We ran PBEsol on Ga5In2As2Sb5 (Cm, no. 8) ((100)-plane biaxial strain: +1%) and found that its mean atomic volume is 28.7 Å^3/atom.
When NiPtCoMn (Pmm2, no. 25) ((100)-plane biaxial strain: +0.5%) is calculated with PBEsol, the mean atomic volume is 12.3 Å^3/atom.
When NaInO (P4/mmm, no. 123) is calculated with MACE-MPA-0 (machine-learned potential), the mean atomic volume is 16.7 Å^3/atom.
We ran SevenNet-l3i5 (machine-learned potential) on CdHgPtGd (F-43m, no. 216) (+2.4% uniaxial strain parallel to [111]) and found that its mean atomic volume is 22.3 Å^3/atom.
When HfGeSi4N8 (I-4, no. 82) is calculated with MACE-MPA-0 (machine-learned potential), the mean atomic volume is 11.0 Å^3/atom.
We ran PET-OMat-S (machine-learned potential) on hcp tantalum (P63/mmc, no. 194) and found that its mean atomic volume is 18.8 Å^3/atom. In experiments on Ta (P-421m), the volume is 18.44 Å³/atom (295 K, diffraction).
When cubic Laves phase PbAu2 ((001)-plane biaxial strain: -0.8%) is calculated with r²SCAN (remark: doubtful: the k-mesh, or the interpolation on it, may be too coarse), the mean atomic volume is 21.6 Å^3/atom. When unstrained PbAu2 (Fd-3m) is measured, the volume is 20.75 Å³/atom (diffraction).
When TiSnBa2O6 (P4/mmm, no. 123) is calculated with MACE-MPA-0 (machine-learned potential), the mean atomic volume is 13.8 Å^3/atom.
When Mg3Cd5Te8 (Amm2) (Amm2 order with 38% unlike pairs) is calculated with PET-MAD-S 1.6+D3(BJ) (machine-learned potential), the mean atomic volume is 33.9 Å^3/atom.
When NaYF4 (R-3m) is calculated with PBE, the mean atomic volume is 14.5 Å^3/atom.
When TiTaNbN3 (C2/m) is calculated with PET-MAD-S 1.6 (machine-learned potential), the mean atomic volume is 10.3 Å^3/atom.
We ran LDA on Sn2ZnNi (P-3m1, no. 164) and found that its mean atomic volume is 18.1 Å^3/atom.
When AgIr3 (Cmmm, no. 65) is calculated with MACE-MPA-0 (machine-learned potential), the mean atomic volume is 14.9 Å^3/atom.
When AgSe (Fm-3m) is calculated with LDA, the mean atomic volume is 19.2 Å^3/atom.
We ran SevenNet-0 (machine-learned potential) on lutetium tantalate (LuTaO4) (P21/c, no. 14) and found that its mean atomic volume is 12.5 Å^3/atom. Measurements on LuTaO4 (P2/c) find a volume of 11.92 Å³/atom (diffraction).
When Ga3PAs2 (P3m1, no. 156) (P3m1 ordered phase, 17% dissimilar pairs) is calculated with PBEsol, the mean atomic volume is 21.8 Å^3/atom.